First-principles data

monoclinic ordered Ge0.25Si0.75 (P2/m, #10) / DFT (r2SCAN) / atomic volume: 20.7 Å³ per atom
orthorhombic Au4InSn3 (Pmm2, #25) / r2SCAN+SOC / atomic volume: 22.4 Å³ per atom
monoclinic ordered Ba0.5Ca0.5N2 (C2, #5), biaxial ε∥ = -3%, (001) plane / DFT (r2SCAN) / atomic volume: 15.0 Å³ per atom
hexagonal WSi2 / SG4 / atomic volume: 13.3 Å³ per atom; vs expt.: WSi2 (I4/mmm): volume = 13.48 Å³/atom (diffraction)
tetragonal TiNb3 (P4/nmm, #129) / HSEsol / atomic volume: 17.2 Å³ per atom
rhombohedral SrPd2Sb (R-3m, #166) / hybrid DFT (HSE06) / atomic volume: 24.0 Å³ per atom
hexagonal HfCu2 (P6/mmm, #191) / PET-OMat-S (machine-learned potential) / atomic volume: 15.1 Å³ per atom
rhombohedral GaB (R3m, #160) / DFT (PBEsol) / atomic volume: 11.9 Å³ per atom